Task: estimate the DFT-HSE06 result for ZnBeO2 (I-42d).
Answer: volume 9.0 Å³/atom

Task: estimate the DFT-r2SCAN result for KBa$_2$VO$_5$ (I4/mcm, No. 140).
Answer: volume 17.6 Å³/atom

Task: estimate the DFT-r2SCAN result for Ni$_{12}$Zn$_3$Si (Im$\bar{3}$m, No. 229).
Answer: volume 10.9 Å³/atom

Q: What does DFT-r2SCAN give for LiNiAu$_6$ (Fm$\bar{3}$m, No. 225)?
A: The volume is 16.0 Å³/atom.

Task: estimate the r2SCANh result for Li$_4$Pr$_4$OsMo$_7$O$_{32}$ (P1, No. 1).
Answer: volume 12.8 Å³/atom

Experiment gives HfGeS (P4/nmm) a volume of 17.25 Å³/atom (diffraction).
Task: estimate the revTPSS result for HfGeS (P4/nmm, No. 129).
Answer: volume 17.1 Å³/atom

Q: What does DFT-r2SCAN give for Hf$_4$C$_2$O (C2/m, No. 12)?
A: The volume is 13.9 Å³/atom.

Q: What does DFT-r2SCAN give for Hf$_2$ZrO$_6$ (P2$_1$/c, No. 14)?
A: The volume is 11.6 Å³/atom.

Q: What does r2SCAN+rVV10 give for SnGe$_2$F$_8$ (P2$_1$/c, No. 14)?
A: The volume is 13.8 Å³/atom.

Task: estimate the DFT-r2SCAN result for La$_3$Al$_5$O$_{12}$ garnet.
Answer: volume 11.9 Å³/atom

Q: What does r2SCAN+rVV10 give for TaNCl$_2$ (P6$_3$/m, No. 176)?
A: The volume is 23.6 Å³/atom.

Q: What does DFT-r2SCAN give for Nb4Os4SnSb3 (P-43m)?
A: The volume is 19.9 Å³/atom.

Q: What does DFT-r2SCAN give for Pd4AuIn (C2/m)?
A: The volume is 16.0 Å³/atom.

Q: What does DFT-r2SCAN give for Ba13Au14Bi14 (R-3m)?
A: The volume is 32.9 Å³/atom.

Q: What does DFT-r2SCAN give for Pt$_3$Si (Cmcm, No. 63)?
A: The volume is 15.4 Å³/atom.

Task: estimate the r2SCAN+rVV10 result for BaTaO2N (Cmcm).
Answer: volume 14.8 Å³/atom

Q: What does DFT-r2SCAN give for Ni$_3$VW$_2$O$_{12}$ (P2/c, No. 13)?
A: The volume is 10.1 Å³/atom.

Q: What does DFT-r2SCAN give for Nb5Se4 (I4/m)?
A: The volume is 18.9 Å³/atom.

Task: estimate the r2SCAN+rVV10 result for Zn$_2$SnSiN$_4$ (Pmn2$_1$, No. 31).
Answer: volume 11.7 Å³/atom

Q: What does r2SCAN+rVV10 give for LuCdAsSe (Pnma, No. 62)?
A: The volume is 24.4 Å³/atom.

Q: What does r2SCAN+rVV10 give for RbSn$_2$As$_2$ (C2/m, No. 12)?
A: The volume is 29.1 Å³/atom.

Q: What does DFT-r2SCAN give for dolomite-type BaSn(BO$_3$)$_2$?
A: The volume is 12.9 Å³/atom.

Task: estimate the r2SCAN+rVV10 result for Sr$_2$La$_3$Ge$_3$ (P6$_3$/mcm, No. 193).
Answer: volume 31.1 Å³/atom

Q: What does r2SCANh give for Hf$_3$PdPtAuAl$_2$Sb (P3m1, No. 156)?
A: The volume is 20.4 Å³/atom.

Task: estimate the HSEsol result for Ag$_8$In$_8$AsTe$_7$S$_7$At (P1, No. 1) (spin-restricted).
Answer: volume 28.5 Å³/atom

Task: estimate the DFT-r2SCAN result for Sc8Ti31RuN40 (P4/m).
Answer: volume 9.8 Å³/atom

Q: What does DFT-r2SCAN give for Ti$_3$BeGe$_4$Sb$_2$ (Cmcm, No. 63)?
A: The volume is 17.4 Å³/atom.

Task: estimate the DFT-r2SCAN result for NaGa$_3$Si (I4mm, No. 107) (spin-restricted).
Answer: volume 19.5 Å³/atom

Task: estimate the r2SCAN+rVV10 result for EuSb11As12Te35I (Cm).
Answer: volume 31.9 Å³/atom

In experiments on Ir2ZnB2 (I4/mmm), the volume is 11.08 Å³/atom (diffraction).
Task: estimate the revTPSS result for Ir2ZnB2 (I4/mmm).
Answer: volume 10.9 Å³/atom

Task: estimate the DFT-r2SCAN result for WRu$_3$ (P6$_3$/mmc, No. 194).
Answer: volume 14.1 Å³/atom

Task: estimate the DFT-r2SCAN result for KHf$_2$TiN$_4$ (R3m, No. 160).
Answer: volume 12.6 Å³/atom